zinc monosulfide [P6222] was studied in PBEsol (remark: without LO-TO splitting), where its highest zone-center phonon equals 336 cm⁻¹. When ZnS (F-43m) is measured, the highest zone-centre phonon is 277 cm⁻¹ (Raman scattering at room temperature).